Calculated properties

CuIn (R-3m) was studied in GGA-PBEsol, where its E_form equals 0.16 eV per atom. Within rev-vdW-DF2, orthorhombic Li8S (Immm) (constrained to the Ag8S lattice) is found to have a computed VBM–CBM gap of 0.00 eV. monoclinic ZrPtS2Se2 (Pm) was studied in GFN1-xTB (tight binding) (remark: doubtful: it relaxed to a cell whose proportions differ from the given one's by over 8%), where its bulk elastic modulus equals 53 GPa. orthorhombic CdSeO4 (Cmcm) (uniaxially strained by +0.75% along [100]) was studied in GGA-PBE, where its longest Cd bond length in the first coordination shell equals 2.382 Å and its mean lateral strain ε_lat equals -0.310 %. Within r2SCAN+rVV10, trigonal TiSn3S7Se (P3m1) is found to have a volume per atom of 22.7 Å³ per atom. Within optB88-vdW, PbSiP2 (R3m) is found to have an effective mass of electrons of 0.32 m0. Within GGA-PBE, orthorhombic SrSnS3 (Pnma) is found to have a volume per atom of 24.5 Å³ per atom. cuprite Cu2O (uniaxially strained by -3% along [111]) was studied in GW (G0W0 from PBE), where its computed VBM–CBM gap equals 1.22 eV. Measurements on unstrained Cu2O (cuprite, Pn-3m) find a band gap of 2.17 eV. Within GGA-PBE, Li2MnV3O8 (P63mc) (+4.5% shear strain between [1-100] and [0001]) is found to have a magnetic moment per atom of 0.57 μ_B/atom. Within PBE+D3(BJ), Hf3NbS8 (P2/m) (+1.5% uniaxial strain along [010]) is found to have a total energy per atom referenced to zero strain of 1.967 meV/atom and a uniaxial stress (+ tensile, − compressive) of 2.076 GPa. Within LAK, AuAg2Cu3 (Fmm2) is found to have a computed VBM–CBM gap of 0.00 eV. trigonal Y2InGa3N6 (P31m) (under biaxial strain of -3% in the (0001) plane) was studied in HSE06@PBE, where its computed VBM–CBM gap equals 2.13 eV. tetragonal SnNiPF (P4/mmm) (under 8 GPa pressure) was studied in LDA (VWN), where its electronic DOS in a window of about ±0.2 eV centered on the Fermi energy equals 0.954 states/eV per atom, its average electron speed at the Fermi level equals 2.511 10⁵ m/s, its spin polarization near the Fermi level equals -73.51 % and its maximum local spin moment equals 0.585 μ_B. cubic BaLaZr2O6 (Fm-3m) was studied in SevenNet-0 (machine-learned potential) (remark: without LO-TO splitting), where its maximum zone-center phonon frequency (no LO-TO splitting) equals 734 1/cm. ilmenite NaBiO3 (R-3) (under 6 GPa pressure) was studied in PET-MAD-S 1.6 (machine-learned potential), where its volume per atom equals 13.2 Å³ per atom. In the lab, NaBiO3 (R-3) at ambient pressure shows a volume of 14.30 Å³/atom (diffraction). Within GGA-PBE, cubic Pb2FeNbO6 (Fm-3m) (spins antiparallel between neighbouring (001) planes) is found to have a computed VBM–CBM gap of 0.28 eV. Measurements on PbFe0.5Nb0.5O3 (perovskite, Cm) find a band gap of 2.67 eV (ceramic).